Calculated properties

Experiment gives unstrained CdTe (F-43m) a highest zone-centre phonon of 141 cm⁻¹ (Raman scattering). According to Stillinger-Weber (force field), cadmium telluride (CdTe) (under uniaxial strain of +0.5% in the [001] direction) (remark: without LO-TO splitting) has a highest phonon wavenumber at q = 0 (without LO–TO splitting) of 170 1/cm.
According to DFT-PBEsol, KLaMn2O6 [No. 123] (FM state) has an average volume per atom of 11 Å³ per atom.
According to PET-OMat-S (machine-learned potential), bismuth indate (BiInO3) [No. 155] (under +1.5% shear between [1-100] and [11-20]) has a strain energy of 0.515 meV/atom and a τ of 0.730 GPa.
According to DFT-PBEsol, cesium tetrabromopalladate(II) (Cs2PdBr4) [No. 123] (remark: doubtful) has an average electron effective mass of 1.01 m0.
According to DFT (LDA), ordered CdSe0.5Te0.5 [No. 156] has an average volume per atom of 30 Å³ per atom.
According to WC, Cs2HgF4 [No. 139] ((001)-plane biaxial strain: +3%, cell clamped out of plane) has a strain energy of 6.625 meV/atom and an average in-plane normal stress (+ tensile, − compressive) of 1.505 GPa.
At the MACE-MPA-0 (machine-learned potential) level, HfZrTa2O8 [No. 115] shows an average volume per atom of 11 Å³ per atom.
At the DFT-r2SCAN level, a sheet of AgNbCl6 (on the lattice of NaNbCl6) shows an average electron effective mass of 1.86 m0.
According to DFT-r2SCAN, La2Lu2N3F3 [No. 6] ((001) biaxial strain, ε = +1%) (remark: doubtful) has a harmonic average of the effective mass of holes over crystal directions of 1.171 m0.
At the DFT-PBE level, HfMoN2 [P-3m1] (+1.6% biaxial strain in the (11-20) plane) shows a density of electronic states g(E) within roughly 0.2 eV on either side of the Fermi level of 0.281 states/eV per atom, an average v_F of 3.502 10⁵ m/s, a strain energy of 10.79 meV/atom and an average in-plane normal stress (+ tensile, − compressive) of 9.774 GPa.
At the DFT-PBE level, hafnium diselenide (HfSe2) [No. 137] shows a formation energy per atom of -1.0 eV/atom.
According to HSE03, MgZnBi4O12 [No. 6] ((001) biaxial strain, ε = -0.8%) has a calculated electronic band gap of 0.8 eV.
According to RPBE, PdNi7Si8 [No. 8] ((001) biaxial strain, ε = -2%) has a density of electronic states g(E) within roughly 0.4 eV on either side of the Fermi level of 0.296 states/eV per atom.
At the DFT-PBEsol level, BaCaPd4Sb4 [No. 139] shows a formation energy per atom of -0.6 eV/atom.
According to MACE-MPA-0 (machine-learned potential), Ba4PbSn5O15 [No. 123] has a G_VRH of 81.76 GPa, an isotropic Young's modulus in the Voigt–Reuss–Hill (VRH) scheme of 204.0 GPa, a C11 of 245.0 GPa, a C12 of 79.73 GPa, a C13 of 78.69 GPa and a C33 of 248.2 GPa.
At the PBE0@PBE level, W2SSe3 [Pmn21] (-2.25% biaxial strain in the (001) plane) shows a calculated electronic band gap of 2.0 eV.
At the DFT-PBE level, CdZnSSe [No. 160] shows a formation energy per atom of -0.7 eV/atom.
According to rVV10, GeBi2Se2Te2 [No. 160] has an average volume per atom of 31 Å³ per atom.
As measured, CaAl2 (Fd-3m) has a volume of 21.49 Å³/atom (diffraction). At the vdW-DF-cx level, C15 CaAl2 [No. 227] shows an average volume per atom of 21 Å³ per atom.
According to DFT-PBEsol, Ag2In4Sn [No. 107] has an average volume per atom of 23 Å³ per atom.
At the DFT-r2SCAN level, černýite (copper cadmium tin sulfide) ((001) biaxial strain, ε = +2.4%) shows a strain energy of 5.227 meV/atom and an average in-plane normal stress (+ tensile, − compressive) of 1.689 GPa.
At the B3LYP level, Y3InN4 [No. 166] shows a calculated electronic band gap of 2.4 eV.
According to BLYP, Zn2InAl3O8 [No. 166] has a harmonic average of the effective mass of holes over crystal directions of 1.808 m0.
At the WC level, Pt2Sb3 [P63/mmc] (remark: doubtful: it includes the strain energy of another functional's geometry) shows a formation energy per atom of -0.3 eV/atom.